Simulation summary

* 1T-titanium ditelluride (P-3m1, No. 164), [1-100]–[11-20] shear strain: +3%: LDA density of states N(E) averaged over approximately E_F ± 0.2 eV 0.471 states/eV per atom, ⟨v_F⟩ 4.444 10⁵ m/s, elastic strain energy 2.431 meV per atom, shear stress τ 1.061 GPa
* monoclinic RbTlPdF₃Br (Pm, No. 6): r²SCAN unit cell dimension a 6.401 angstrom, lattice constant b 3.854 angstrom, length of lattice vector c 6.532 angstrom, density 5.654 g/cm3, average distance from each atom to its closest neighbor 2.281 angstrom, lattice parameter β (conventional cell) 103.7 deg
* alpha-germanium telluride (R3m, No. 160), uniaxial strain ∥ [1-100]: +1%, transverse dimensions constant: HSE06 lowest zone-center optical phonon frequency (negative if imaginary) 101.9 cm^-1
* SnGe (R-3m), -2% biaxial strain in the (0001) plane: GAM density of states N(E) averaged over approximately E_F ± 0.2 eV 0.191 states/eV per atom, ⟨v_F⟩ 5.282 10⁵ m/s, elastic strain energy 6.746 meV per atom, average in-plane normal stress (+ tensile, − compressive) -1.668 GPa
* monoclinic SnBr₂I₂ (C2/c, No. 15): revPBE0 theoretical smallest valence-to-conduction band gap at the same k-point 3.888 eV
* tetragonal WTa₂Al (P4₂/mmc, No. 131): EAM (force field) (remark: doubtful: the cell is unstable against strain in DFT) bulk modulus B_0 191 GPa
* PbGeO4 (P-421m): r2SCAN+rVV10 (remark: doubtful: the gap is so narrow that the bands may be crossed or inverted) theoretical energy band gap 0.05 eV
* triclinic I₈BrCl₃ (P1, No. 1), biaxially strained by -1.5% in the (100) plane: HSE06+D3(BJ) (remark: without LO-TO splitting) highest optical phonon frequency at Γ 341 cm^-1
* cubic lanthanum niobate (F-43m, No. 216): r2SCAN+D3(BJ)-ATM volume per atom 35.7 Å3/atom; vs experiment: LaNbO4 (C2/c): volume 13.85 Å³/atom (diffraction)
* monoclinic Y₂TeSeF₂ (C2/m, No. 12), biaxially strained by -0.5% in the (010) plane: HSE06 theoretical energy band gap 1.63 eV
* MgCa2Pt2 (Immm): PBEsol λ_ep 0.201, electron mean free path at 300 K 17.31 nm
* cubic K₆OTe₂ (Fm-3m, No. 225): r2SCAN+D3(BJ)-ATM theoretical energy band gap 1.86 eV
* tetragonal ruthenium dioxide (P4₂/mnm, No. 136), -2.25% biaxial strain in (001), no Poisson relaxation: mBEEF density of states N(E) averaged over approximately E_F ± 0.2 eV 0.449 states/eV per atom, elastic strain energy 20.42 meV per atom, average in-plane normal stress (+ tensile, − compressive) -14.46 GPa
* Cd4SSe2Te (R3m): r2SCANh theoretical smallest valence-to-conduction band gap at the same k-point 0.915 eV
* monoclinic aluminum vanadate (C2/m, No. 12): r²SCAN (remark: doubtful) electron effective mass m* 3.65 m0
* orthorhombic Nb₃CuAu₂Zn₆ (Cmmm, No. 65), uniaxial strain ∥ [010]: -3.6%, transverse dimensions constant: r²SCAN average distance from each atom to its closest neighbor 2.644 angstrom, shortest bond length from Cu to its first coordination sphere 2.610 angstrom, distance from Cu to its farthest first-shell neighbor 2.734 angstrom
* orthorhombic TaWRu₃ (Cmcm, No. 63): PET-MAD-S 1.6 (machine-learned potential) heat of formation -0.11 eV per atom
* LaYCu2O6 (R32): HSE06 heat of formation -1.87 eV per atom
* In5Al2As4Bi3 (R3m): r²SCAN density 5.982 g/cm3, average distance from each atom to its closest neighbor 2.659 angstrom, unit cell dimension a 4.424 angstrom, length of lattice vector c 76.38 angstrom, average Bi-site bond length (4 nearest neighbors) 2.805 angstrom
* tetragonal Mg₃ZnO₄ (I4/mmm, No. 139): vdW-DF volume per atom 10.1 Å3/atom
* orthorhombic TaMoPt₂ (Pmmm, No. 47): PBEsol volume per atom 15.4 Å3/atom
* Al8Ga (I4/mmm): OFR2 (remark: doubtful: it includes the strain energy of another functional's geometry) heat of formation 0.02 eV per atom
* monoclinic Na₃Tl₂InO₆ (C2/m, No. 12): MACE-MPA-0 (machine-learned potential) (remark: without LO-TO splitting) highest optical phonon frequency at Γ 423 cm^-1
* monoclinic Y₄SiSeS₂ (P2/m, No. 10): MS-PBEl density of states N(E) averaged over approximately E_F ± 0.2 eV 0.324 states/eV per atom
* tetragonal BaMg₄Ga₂Sn (P4/mmm, No. 123): r²SCAN volume per atom 25.7 Å3/atom
* tetragonal La₂InGa (P4/mmm, No. 123): r²SCAN density of states N(E) averaged over approximately E_F ± 0.2 eV 0.520 states/eV per atom, ⟨v_F⟩ 3.826 10⁵ m/s
* MgYPt2 (Fm-3m): PBEsol density of states N(E) averaged over approximately E_F ± 0.2 eV 0.481 states/eV per atom, ⟨v_F⟩ 7.611 10⁵ m/s, Hill shear modulus 23.19 GPa, Young's modulus (Voigt–Reuss–Hill average) 65.41 GPa, elastic tensor component C11 137.5 GPa, elastic tensor component C12 113.8 GPa
* Li2AlIrO4 (P2/m), -2% biaxial strain in the (100) plane: PBEsol lowest zone-center optical phonon frequency (negative if imaginary) 161.1 cm^-1, direction-averaged optical dielectric constant 4.496, orientationally averaged refractive index in the long-wavelength limit 2.120
* triclinic Ag₄Pb₂S₂Te₃Se (P1, No. 1): PET-OMat-S (machine-learned potential) volume per atom 31.2 Å3/atom
* hexagonal Ni₂AgSn (P6₃/mmc, No. 194): LAK density of states N(E) averaged over approximately E_F ± 0.2 eV 0.656 states/eV per atom
* triclinic ZnTlAlSe₃Te (P1, No. 1), biaxially strained by -0.5% in the (001) plane: PET-MAD-S 1.6 (machine-learned potential) lowest zone-center optical phonon frequency (negative if imaginary) 57.65 cm^-1
* orthorhombic Nb₁₁Fe (Immm, No. 71): SevenNet-0 (machine-learned potential) (remark: without LO-TO splitting) highest optical phonon frequency at Γ 194 cm^-1